Simulation summary

InGe2As [I-42d, No. 122], (101) surface / r²SCAN+rVV10 / surface energy γ: 0.8 J m-2
LiMgPdSn-type FeCoRuSi / r²SCAN+rVV10 / net spin moment: 1.2 μ_B/atom; vs observed: saturation moment per atom 1.2 μB (5 K, isothermal magnetisation)
Ti2MnIn [Fm-3m, No. 225] / r2SCAN meta-GGA / largest atomic magnetic moment: 3.34 Bohr magnetons / magnetisation μ_0M: 0.16 T / absolute spin polarisation at the Fermi level: 62 % / E(lowest non-FM order) − E(FM): 111 meV per magnetic atom
NdPd3H4 [Pm-3n, No. 223] / r²SCAN+rVV10 / mass per unit volume: 9.14 g/cc / decomposition energy (negative if stable): 62 meV per atom / DOS(E_F): 0.15 per eV per atom
Cr15Ga [Pm-3m, No. 221] / r2SCAN meta-GGA / mean atomic volume: 13 Å^3/atom
Pd3Te2 [R32, No. 155], pH: 0 / a Pourbaix diagram (r²SCAN, with tabulated energies of ions and oxides) / Gibbs free energy relative to the stable Pourbaix phases at 0.8 V and pH 0: 0.26 eV/atom / atomic fraction lost to dissolution or gas evolution at pH 0 and 0.8 V (excluding O and H): 100 % / volume ratio of oxygen-containing solid products to the parent phase at pH 0 and 0.8 V: 0.0
platinum monoboride (PtB) [P63/mmc, No. 194] / GGA-PBEsol / formation enthalpy: 0.0 eV/atom
Sc2GaTiO5 [Pm, No. 6] / r²SCAN+U / mass per unit volume: 4.04 g/cc / decomposition energy (negative if stable): 179 meV per atom / DOS(E_F): 0.15 per eV per atom